Ge2SnSiO8 (P1), -0.75% biaxial strain in the (001) plane by PBEsol => cell parameter a 5.136 Å, lattice parameter b 5.178 Å, cell length c 8.774 Å, density ρ 3.432 g cm⁻³, average nearest-neighbor distance 1.716 Å, minimum first-shell coordination distance d_min of Sn 1.934 Å
lonsdaleite (C) (P63/mmc), -2% biaxial strain in the (0001) plane by rSCAN => mh* (harmonic average over directions) 0.425 mₑ, E_strain 22.36 meV/atom, average in-plane normal stress (+ tensile, − compressive) -29.86 GPa [experiment: unstrained C (diamond, Fd-3m): hole mass 0.75 m_e (298 K)]
BaTe2 (I4/mcm), -1% biaxial strain in the (001) plane by PBE => E_strain 1.460 meV/atom, average in-plane normal stress (+ tensile, − compressive) -0.600 GPa
Be₁₂V (I4/mmm, no. 139), biaxial ε∥ = -1%, (001) plane by LDA => magnetic moment 0.00 μB/atom
L10 FePd, AFM, alternating (110) planes by PBEsol => largest on-site spin moment 2.667 μB, ΔE relative to the FM-initialized calculation 310.2 meV per Fe atom [experiment: FePd (P4/mmm): ordered moment 3.01 μB (for Fe, extrapolated from room temperature to 0 K, by neutron diffraction)]
WSeTe (P6₃mc, no. 186), -2.25% equibiaxial strain in (0001), other strain components zero by PBE+D3(BJ) => calculated electronic band gap 0.71 eV
GdZn (Pm3̄m, no. 221) by PBE => mean density of states in a window of roughly ±0.2 eV centred on EF 0.994 states/eV per atom, average Fermi velocity 3.271 10⁵ m/s, spin polarisation near the Fermi level 9.92 %, largest on-site spin moment 6.943 μB
Sc3SnC (Pm-3m) by r2SCAN => lowest zone-center optical phonon frequency (negative if imaginary) 144.0 1/cm